[DFT-r2SCAN] GeMoO4 (No. 9): highest magnetic moment on any atom = 0.27 μB, magnetization = 0.00 T, spin polarization ratio at the Fermi energy (absolute value) = 0.00 %
[r2SCAN+rVV10] ZnAl2TaS6 (Cm): highest magnetic moment on any atom = 0.13 μB, magnetization = 0.00 T, spin polarization ratio at the Fermi energy (absolute value) = 39 %, E(lowest non-FM order) − E(FM) = 8 meV per magnetic atom
[DFT-r2SCAN] full-Heusler Co2VSi: highest magnetic moment on any atom = 1.20 μB, magnetization = 0.78 T, spin polarization ratio at the Fermi energy (absolute value) = 100 %, E(lowest non-FM order) − E(FM) = 99 meV per magnetic atom
[r2SCAN+rVV10] Ni3V5Te8 (Pm) (remark: the magnetic order is undecided): highest magnetic moment on any atom = 1.84 μB, magnetization = 0.03 T, spin polarization ratio at the Fermi energy (absolute value) = 40 %, E(lowest non-FM order) − E(FM) = -21 meV per magnetic atom
[DFT-r2SCAN] KNaVMoO6 (P4/nmm) (remark: the magnetic order is undecided): highest magnetic moment on any atom = 0.30 μB, magnetization = 0.00 T, E(lowest non-FM order) − E(FM) = -4 meV per magnetic atom
[DFT-r2SCAN] Sr3Ta3Ni4 (No. 166) (remark: the magnetic order is undecided): highest magnetic moment on any atom = 0.29 μB, magnetization = 0.00 T, spin polarization ratio at the Fermi energy (absolute value) = 0.00 %, E(lowest non-FM order) − E(FM) = -6 meV per magnetic atom
[DFT-r2SCAN] Sc3Co2Pd4Sn3 (No. 139) (remark: the magnetic order is undecided): highest magnetic moment on any atom = 1.52 μB, magnetization = 0.15 T, spin polarization ratio at the Fermi energy (absolute value) = 19 %, E(lowest non-FM order) − E(FM) = 4 meV per magnetic atom
[DFT-r2SCAN] Mn2FeRu (I4/mmm): highest magnetic moment on any atom = 3.43 μB, magnetization = 0.00 T, spin polarization ratio at the Fermi energy (absolute value) = 0.00 %
[DFT-r2SCAN] Cu2Au4O3 (No. 166): highest magnetic moment on any atom = 0.72 μB, magnetization = 0.00 T, spin polarization ratio at the Fermi energy (absolute value) = 0.00 %, E(lowest non-FM order) − E(FM) = -16 meV per magnetic atom
[DFT-r2SCAN] Ca3Sc (No. 129): highest magnetic moment on any atom = 0.07 μB, magnetization = 0.01 T, spin polarization ratio at the Fermi energy (absolute value) = 3 %
[DFT-r2SCAN] SrPrFe2O5F (No. 44) (remark: 4f moments left out): highest magnetic moment on any atom = 3.71 μB, magnetization = 0.00 T, E(lowest non-FM order) − E(FM) = -327 meV per magnetic atom
[r2SCAN+U] spessartine garnet Mn3Al2Si3O12 (remark: the magnetic order is undecided): highest magnetic moment on any atom = 4.36 μB, magnetization = 0.00 T, E(lowest non-FM order) − E(FM) = -3 meV per magnetic atom
[DFT-r2SCAN] Ba2Fe2O5 (No. 1): highest magnetic moment on any atom = 3.74 μB, magnetization = 0.00 T, E(lowest non-FM order) − E(FM) = -305 meV per magnetic atom; vs measured: BaFeO2.5 (monoclinic vacancy-ordered perovskite, P21/c): ordered moment 4.2 μB (for Fe, 300 K, neutron powder diffraction)
[DFT-r2SCAN] Y5Si2 (No. 15): highest magnetic moment on any atom = 0.20 μB, magnetization = 0.00 T, spin polarization ratio at the Fermi energy (absolute value) = 0.00 %, E(lowest non-FM order) − E(FM) = -7 meV per magnetic atom
[r2SCAN+rVV10] La4O5 (No. 164): highest magnetic moment on any atom = 0.41 μB, magnetization = 0.00 T, spin polarization ratio at the Fermi energy (absolute value) = 0.00 %, E(lowest non-FM order) − E(FM) = -22 meV per magnetic atom
[r2SCAN+rVV10] Mn2Zn3Sb4 (No. 4) (remark: the magnetic order is undecided): highest magnetic moment on any atom = 3.92 μB, magnetization = 0.44 T, spin polarization ratio at the Fermi energy (absolute value) = 21 %, E(lowest non-FM order) − E(FM) = 0.0 meV per magnetic atom
[r2SCAN+U] CaFe4V2O12 (No. 194): highest magnetic moment on any atom = 3.81 μB, magnetization = 0.00 T, E(lowest non-FM order) − E(FM) = -220 meV per magnetic atom
[r2SCAN+rVV10] Co3In3P4 (No. 1) (remark: the magnetic order is undecided): highest magnetic moment on any atom = 0.27 μB, magnetization = 0.02 T, spin polarization ratio at the Fermi energy (absolute value) = 14 %, E(lowest non-FM order) − E(FM) = 0.0 meV per magnetic atom
[r2SCAN+U] Fe3MoO6 (No. 206): highest magnetic moment on any atom = 3.94 μB, magnetization = 0.00 T, E(lowest non-FM order) − E(FM) = -153 meV per magnetic atom
[r2SCAN+U] Ni2FeF7 (No. 20): highest magnetic moment on any atom = 4.03 μB, magnetization = 0.00 T, E(lowest non-FM order) − E(FM) = -46 meV per magnetic atom
[r2SCAN+U] Zn2WO4 (No. 20): highest magnetic moment on any atom = 0.68 μB, magnetization = 0.00 T
[DFT-r2SCAN] Mg2Ta8VBe36C28 (No. 123): highest magnetic moment on any atom = 0.89 μB, magnetization = 0.00 T, spin polarization ratio at the Fermi energy (absolute value) = 0.00 %, E(lowest non-FM order) − E(FM) = -8 meV per magnetic atom
[r2SCAN+U] Y2Ni2Te3O12 (No. 12): highest magnetic moment on any atom = 1.74 μB, magnetization = 0.00 T, E(lowest non-FM order) − E(FM) = -7 meV per magnetic atom
[DFT-r2SCAN] ZrRu2O6 (No. 14): highest magnetic moment on any atom = 0.95 μB, magnetization = 0.00 T, spin polarization ratio at the Fermi energy (absolute value) = 0.00 %, E(lowest non-FM order) − E(FM) = -98 meV per magnetic atom